Simulation summary

DFT-r2SCAN predicts that TaPd4In (C2/m, no. 12) has a mean atomic volume of 16 Å³/atom.
DFT-r2SCAN gives TaMn4Ir (F-43m) a mean atomic volume of 14 Å³/atom.
DFT-r2SCAN predicts that Ra3NpO6 (C2/m, no. 12) has a mean atomic volume of 20 Å³/atom.
DFT-r2SCAN predicts that HfTiAl (P63/mmc, no. 194) has a mean atomic volume of 18 Å³/atom.
DFT-r2SCAN predicts that Li3Pa2USe6 (C2/m, no. 12) has a mean atomic volume of 24 Å³/atom.
DFT-r2SCAN predicts that ordered W0.5Mo0.5B (Pmc21, no. 26) has a mean atomic volume of 10 Å³/atom.
Experiment gives Y4O(NO3)(OH)9 (P21) a volume of 10.11 Å³/atom (diffraction). DFT-r2SCAN gives Y4O(NO3)(OH)9 (P21, no. 4) a mean atomic volume of 10 Å³/atom.
DFT-r2SCAN predicts that BaMgBe2F8 (C2/m) has a mean atomic volume of 14 Å³/atom.
r²SCAN+rVV10 gives Ba2Al2As3 (C2/m, no. 12) a mean atomic volume of 28 Å³/atom.
r²SCAN+rVV10 gives K3SbSe3S (R3c, no. 161) a mean atomic volume of 31 Å³/atom.
DFT-r2SCAN gives SrLa3Pt8 (R3m) a mean atomic volume of 20 Å³/atom.
DFT-r2SCAN predicts that Sr5Pt2Ga5 (C2/m, no. 12) has a mean atomic volume of 28 Å³/atom.